With DFT-PBEsol, we obtain for Hf replacing Ta in ditantalum pentoxide [Pmmn, orthorhombic] (25% Hf) (remark: doubtful: the moment doesn't fit the electron count, so bands are partly filled on this k-mesh) a net magnetic moment of the simulation cell (spin only) of 0.514 Bohr magnetons and a max. atomic spin moment m_s of 0.168 Bohr magnetons. With DFT-PBEsol, we obtain for Ba3SrZr2Sn2O12 [I4mm, tetragonal] a density of 6.513 g cm⁻³, an average nearest-neighbor distance of 2.223 angstrom, a unit-cell edge length a of 5.869 angstrom, a c of 16.46 angstrom, a mean separation ⟨d⟩ between barium and its 12 closest neighbors of 2.933 angstrom and a mean separation ⟨d⟩ between strontium and its 12 closest neighbors of 2.905 angstrom. Calculations on a neutral K-site vacancy in K4Br3Cl [Im-3m, cubic] (32-atom cell, from the pure elements) with DFT (r2SCAN) (remark: doubtful: it includes the strain energy of another functional's geometry) yield a ΔE_f of 4.62 eV. With hybrid DFT (HSE06), we obtain for neutral antisite Se on the S sublattice in WMoS2Se2 [P-6m2, hexagonal] (24-atom cell) a calculated widest gap in the density of states around E_F of 1.448 eV and a calculated energy gap between occupied and unoccupied states of 1.448 eV. In experiments on WMoS2Se2 (alloy, P63/mmc), the optical gap is 1.74 eV (nanostructure, UV-Vis absorbance). Calculations on a 2D slab of W2MoS3Se3 [Cm, monoclinic] (2 layers) with rev-vdW-DF2 yield an average electron effective mass of 0.80 m₀. With r2SCAN+D3(BJ), we obtain for Hf2ZrS4Te2 [C2/m, monoclinic] a ΔE_f of -1.58 eV per atom. Calculations on the (010) surface plane of TaW [Cmmm, orthorhombic] (13.9 Å film) with DFT-PBE yield a surface formation energy of 2.74 J m⁻². Calculations on Pt2Ni2GeSi3 [P4mm, tetragonal] (under -2% of biaxial strain in the (001) plane) with AM05 yield an electronic density of states near the Fermi level (within about 0.4 eV) of 0.297 states/eV per atom. Calculations on the (100) surface plane of Si2CGe [Pmn21, orthorhombic] (9.9 Å film) with PBE+D3(BJ) yield an E_vac − E_CBM of 4.37 eV. With DFT (r2SCAN), we obtain for the (001) surface of Ta3Ge4Si2 [C222] (13.3 Å film) a work function of 4.35 eV. Calculations on the (100) surface plane of HfTiGe2Si2 [C2, monoclinic] (8.8 Å film) with RPBE yield an electronic density of states near the Fermi level (within about 0.2 eV) of 0.484 states/eV per atom. Calculations on BaZrGe2 [Pmn21, orthorhombic] with DFT (LDA) yield a ΔE_f of -0.63 eV per atom. Calculations on the (10-10) surface plane of HfZr2N3 [P-3m1, trigonal] (8.3 Å film) with DFT-PBEsol yield an electronic density of states near the Fermi level (within about 0.2 eV) of 0.504 states/eV per atom. With DFT-PBE, we obtain for Y2Sc2Si3 [P-6m2, hexagonal] (remark: doubtful) an electronic density of states near the Fermi level (within about 0.2 eV) of 0.441 states/eV per atom. Calculations on neutral antisite Ga on the Y sublattice in Ga3YN4 [P-43m, cubic] (32-atom cell) with DFT-PBEsol yield an average displacement of first-nearest-neighbor atoms away from the defect site of -0.205 angstrom and a largest atomic shift in the host crystal of 0.205 angstrom. With r2SCAN+D3(BJ), we obtain for a 2D slab of VSnS4 [C2/m, monoclinic] (2 layers) an E_vac − E_CBM of 6.33 eV.